When unstrained Ti (P63/mmc) is measured, the volume is 17.66 Å³/atom (diffraction). When alpha-titanium (+0.8% (0001) biaxial strain) is calculated with GGA-PBEsol, the volume is 16.8 Å³ per atom.
In experiments on SrMnO3 (Pm-3m), a = 3.804 Å (cubic perovskite, powder, diffraction). When SrMnO3 (Pm-3m) is calculated with GGA-PBEsol (remark: not the ground state), the density is 5.814 g/cm³, the mean distance to the nearest neighbour is 2.052 Å, the lattice constant a is 3.790 Å and the mean distance from the Mn site to its 6 nearest neighbours is 1.895 Å.
When niobium disulphide (NbS2) (#164) (at p = 8 GPa) is calculated with GFN1-xTB (tight binding), the volume is 14.1 Å³ per atom.
When Ge3Ni2Pt2Si (#6) is calculated with PET-OMat-S (machine-learned potential), the shear modulus (Hill average) is 52.53 GPa, the Young's modulus (Hill average) is 140.2 GPa, the Poisson's ratio (Hill average) is 0.335, the longitudinal speed of sound in a polycrystal is 4.490 km/s, the transverse speed of sound in a polycrystal is 2.238 km/s and the elastic Debye temperature is 303.8 K.
When Ga4SSe3 (#156) is calculated with DFT-LDA, the elastic constant C33 is 35.62 GPa and the elastic constant C44 is 8.28 GPa.
Measurements on BiCuTe2 (phase not stated) find a formation enthalpy of -61.3 kJ/mol (298 K, EMF). When BiCuTe2 (#160) is calculated with GGA-PBEsol, the energy of formation is 0.06 eV per atom.
When InGaSe2 (P63mc) is calculated with PBE+D3(BJ), the elastic constant C13 is 11.14 GPa, the elastic constant C33 is 38.28 GPa, the elastic constant C44 is 8.96 GPa and the Poisson's ratio (Hill average) is 0.262.
When GeSi (#69) is calculated with GFN1-xTB (tight binding), the lowest optical phonon at the zone centre (negative if imaginary) is 86.15 cm⁻¹.
We ran rVV10 on W3MoO8 (P-6m2) and found that its lowest optical phonon at the zone centre (negative if imaginary) is 16.30 cm⁻¹.
When GeSiO4 (P321) (-2% biaxial strain in the (0001) plane) is calculated with r²SCAN, the volume is 16.2 Å³ per atom.
When unstrained BeCl2 (Ibam) is measured, the volume is 22.58 Å³/atom (diffraction). We ran DFT-LDA on SiS2-type beryllium chloride (+3.6% (001) biaxial strain) and found that its volume is 21.6 Å³ per atom.
We ran GW (G0W0 from PBE) on Cu3NbS2Se2 (#35) and found that its calculated smallest direct gap is 2.741 eV.
We ran PET-MAD-S 1.6 (machine-learned potential) on As2Cd2Sr (#164) (uniaxial strain ∥ [1-100]: +1%) (remark: without LO-TO splitting) and found that its top optical phonon is 159 cm⁻¹.
When Nb2O5 (phase not stated) is measured, the density is 4.55 g/cm³. We ran GGA-PBEsol on niobium(V) oxide (Nb2O5) (#55) and found that its density is 3.666 g/cm³, its mean distance to the nearest neighbour is 1.848 Å, its lattice constant a is 5.653 Å, its lattice constant b is 12.02 Å, its lattice constant c is 3.544 Å and its mean distance from the Nb site to its 4 nearest neighbours is 1.886 Å.
We ran r2SCAN+rVV10 on ReS3TeW (#156) and found that its density of states within about 0.2 eV of the Fermi level is 0.295 states/eV per atom, its spin polarisation near the Fermi level is 54.92 % and its largest spin moment on one atom is 0.697 μB.
We ran GGA-PBEsol on a 2D slab of hafnium nitride iodide (HfNI) (+2% equibiaxial in-plane strain) (remark: without LO-TO splitting) and found that its top optical phonon is 660 cm⁻¹.
We ran GGA-PBEsol on HfO6RuSr2 (#123) and found that its lattice constant a is 5.671 Å, its lattice constant c is 3.967 Å, its density is 7.168 g/cm³ and its mean distance to the nearest neighbour is 2.145 Å.
When AsIn2P (#6) is calculated with r²SCAN, the volume is 27.1 Å³ per atom.
When Pb4Pt (#125) (ε_biax = -2.25% in the (100) plane, all other strains zero) is calculated with GGA-PBEsol, the mean distance to the nearest neighbour is 2.863 Å, the shortest distance from Pb to its first shell of neighbours is 2.863 Å and the longest distance from Pb to its first shell of neighbours is 3.721 Å.
When AsIn7P6 (#8) is calculated with GGA-PBEsol, the hole mass (harmonic mean over directions) is 0.086 m_e, the shear modulus (Hill average) is 31.43 GPa, the Young's modulus (Hill average) is 81.23 GPa, the Poisson's ratio (Hill average) is 0.292 and the Vickers hardness (empirical estimate) is 4.746 GPa.
When BaPt5 (#191) (-0.5% (0001) biaxial strain) is calculated with r²SCAN, the volume is 19.3 Å³ per atom.
When Ga3GdO6 (#8) (in the InGa3O6 lattice) is calculated with GGA-PBE, the mean distance to the nearest neighbour is 1.921 Å and the mean distance from the Gd site to its 4 nearest neighbours is 2.094 Å.
We ran GGA-PBEsol on TiNb2MoN4 (P-3m1) (-0.5% biaxial strain in the (0001) plane) and found that its volume is 10.1 Å³ per atom.
When N5NbTi4 (#12) (uniaxial strain ∥ [100]: +1%) is calculated with GFN1-xTB (tight binding), the volume is 8.6 Å³ per atom.